crystal; space group; system; functional; result; expt.
HfSi4Ti3; P2_1/m, monoclinic; P21/m-ordered, unlike-pair fraction 30%; LDA; theoretical bandgap energy 0.00 eV; -
CdGa2S4; Fd-3m; -; PBEsol; "hole effective mass m_h* harmonically averaged over directions 0.674 m₀; Voigt–Reuss–Hill shear modulus 26.82 GPa; E_Hill 72.56 GPa; C11 96.43 GPa; C12 74.87 GPa"; CdGa2S4 (I-4): hole mass 0.59 m_e (single crystal, 10 K, analysis of measured exciton spectra)
Si5Sn; P-6m2, hexagonal; -; r2SCAN; theoretical bandgap energy 0.00 eV; -
AlGeNTi; P-6m2, hexagonal; (0001) in-plane biaxial strain of -3%; rev-vdW-DF2; out-of-plane strain ε_⊥ for the (0001) orientation 0.975 %; -